{"formula": "WS3 (tungsten trisulfide)", "sg": "Pbcn", "case": "pressurized to 1.5 GPa", "xc": "rev-vdW-DF2", "V/N [Å³/atom]": 22.9}
{"formula": "HfFeH", "sg": "Pmma", "xc": "rVV10", "V/N [Å³/atom]": 11.5}
{"formula": "Fe3Co4Ge2", "sg": "P-3m1", "xc": "HSE06", "remark": "doubtful", "V/N [Å³/atom]": 12.0}
{"formula": "Pd2Co3Ni2", "sg": "R3m", "case": "-1% biaxial strain in the (11-20) plane", "xc": "GGA-PBEsol", "V/N [Å³/atom]": 11.7}
{"formula": "CaIn2S4 (calcium indium sulfide)", "sg": "I422", "xc": "r²SCAN", "V/N [Å³/atom]": 24.6, "observed": "CaIn2S4 (Fd-3m): volume 22.33 Å³/atom (diffraction)"}
{"formula": "SrHfSe3", "sg": "Amm2", "xc": "PET-MAD-S 1.6 (machine-learned potential)", "V/N [Å³/atom]": 28.4}
{"formula": "TaW3Co8", "sg": "P-4m2", "xc": "GGA-PBEsol", "V/N [Å³/atom]": 11.8}
{"formula": "Ba2Au5Sb2As", "sg": "P-4m2", "xc": "MACE-MPA-0 (machine-learned potential)", "V/N [Å³/atom]": 27.2}
{"formula": "AgCuZnGeTe4", "sg": "I-4", "case": "(001) biaxial strain, ε = -1%", "xc": "r²SCAN", "V/N [Å³/atom]": 28.6}
{"formula": "VFe2Al", "sg": "Fm-3m", "case": "(001) biaxial strain, ε = -1%", "xc": "LDA", "V/N [Å³/atom]": 10.7}
{"formula": "Mo5S6", "sg": "P-31c", "xc": "GGA-PBEsol", "V/N [Å³/atom]": 14.9}
{"formula": "Ba2Ca2PBiS", "sg": "I4mm", "xc": "HSE06", "V/N [Å³/atom]": 33.7}
{"formula": "BaCuSO", "sg": "Pmmm", "case": "+0.75% uniaxial strain along [001]", "xc": "HSE03+SOC", "V/N [Å³/atom]": 20.2}
{"formula": "La5Si2O12", "sg": "C2/m", "xc": "HISS", "V/N [Å³/atom]": 14.2}
{"formula": "ZrSn2S4Se2", "sg": "C2/m", "case": "(001) biaxial strain, ε = +3%", "xc": "r2SCAN+D3(BJ)", "V/N [Å³/atom]": 25.0}
{"formula": "KLuTe2", "sg": "P6_3/mmc", "xc": "GGA-PBEsol", "V/N [Å³/atom]": 33.2}
{"formula": "LaCu", "sg": "P63/mmc", "xc": "HSE06", "V/N [Å³/atom]": 27.0}
{"formula": "Mg2PdAl", "sg": "P6_3/mmc", "xc": "TPSS", "V/N [Å³/atom]": 18.1}
{"formula": "GeClF3", "sg": "Cmc21", "case": "at 3 GPa", "xc": "r2SCAN+rVV10", "V/N [Å³/atom]": 15.2}
{"formula": "In2Al4As5Sb", "sg": "P3m1", "xc": "GGA-PBEsol", "V/N [Å³/atom]": 25.6}
{"formula": "ordered Al0.25In0.75N", "sg": "Amm2", "xc": "MACE-MPA-0 (machine-learned potential)", "V/N [Å³/atom]": 15.3}
{"formula": "W2Se3I2Br2", "sg": "P1", "xc": "r2SCAN+rVV10", "V/N [Å³/atom]": 30.3}
{"formula": "CdZn6Se7", "sg": "R3m", "xc": "PET-OMat-S (machine-learned potential)", "V/N [Å³/atom]": 24.5}
{"formula": "Be2Zn2S3Se", "sg": "P3m1", "xc": "LDA", "V/N [Å³/atom]": 16.9}